First-principles data

formula  space group  case  functional  remark  bulk resistivity at room temperature [uOhm cm]  experiment
ZnV4GaC2  P-6m2  -  DFT (r2SCAN)  -  40  -
MoTa₂W₃  Cmmm, no. 65  -  DFT (r2SCAN)  -  6  -
W3MoCo2  Fmm2  -  DFT-PBEsol  -  63  -
Ca₂Pt₃Sn  R3̄m, no. 166  -  DFT (r2SCAN)  -  17  -
RhAl5  P4/mmm  -  DFT-PBEsol  -  8  -
Nb₆TaTi  Amm2, no. 38  -  DFT-PBEsol  -  39  -
CoGe₂Si₂Zr  R3m, no. 160  with the lattice vectors of TiCoGe₂Si₂  DFT-PBEsol  -  18  -
Ca2PdPtN2  Pmmm  -  DFT (r2SCAN)  doubtful  6  -
MoPt₂W  I4/mmm, no. 139  with the lattice vectors of WMoRh₂  DFT (r2SCAN)  -  26  -
Ge₂NbSi₂W  Cm, no. 8  -  DFT (r2SCAN)  -  17  -
TiNiSi4  R-3m  -  DFT (r2SCAN)  -  30  -
Ni₂RuY₃  P4/mmm, no. 123  -  DFT-PBEsol  -  11  -
CuMgNi  Imma, no. 74  -  DFT (r2SCAN)  -  8  -
Ca₂CuSi  Amm2, no. 38  -  DFT (r2SCAN)  -  29  -
PSi₂Ti₆  P6̄2m, no. 189  -  DFT-PBEsol  -  29  -
GeSc₂Te  R3m, no. 160  -  DFT-PBEsol  -  32  -
Al₂PdPt  Fm3̄m, no. 225  -  DFT (r2SCAN)  -  10  -
Al₅Mg  P6̄m2, no. 187  -  DFT-PBEsol  -  5  -
Sc2PtCuAl4  Amm2  -  DFT-PBEsol  -  25  -
Pd5AgSe  P4/mmm  -  DFT (r2SCAN)  -  12  -
NPdZr₂  P6₃/mmc, no. 194  -  DFT (r2SCAN)  -  95  -
PdAuCuIn  Pmmm  -  DFT-PBEsol  -  8  -
ZrTiC  P-62m  -  DFT-PBEsol  -  65  -
delafossite PdCoO2  R-3m  +1.2% shear strain between [11-20] and [0001]  DFT (r2SCAN)  -  5  unstrained PdCoO2 (R-3m): resistivity = 3.65 μΩ cm (in the basal plane, 300 K, four top contacts)
MgSc₂Zr  P4/mmm, no. 123  -  DFT-PBEsol  -  55  -
CuGeIn₂Sr  I4mm, no. 107  with the lattice vectors of SrAuIn₂Ge  DFT-PBEsol  -  15  -
Ti2InC  P63/mmc  -  DFT (r2SCAN)  -  12  resistivity = 20 μΩ cm (300 K)
AlGaY₂  P4/mmm, no. 123  -  DFT (r2SCAN)  -  22  -
cubic O₃Re  -  -  DFT-PBEsol  -  5  resistivity = 9.2 μΩ cm (295 K)
Ni₆Si₄Ti  P6̄m2, no. 187  -  DFT-PBEsol  -  50  -
ScZrSnC  P-6m2  -  DFT-PBEsol  -  18  -
PdIn  R-3m  -  DFT (r2SCAN)  -  11  -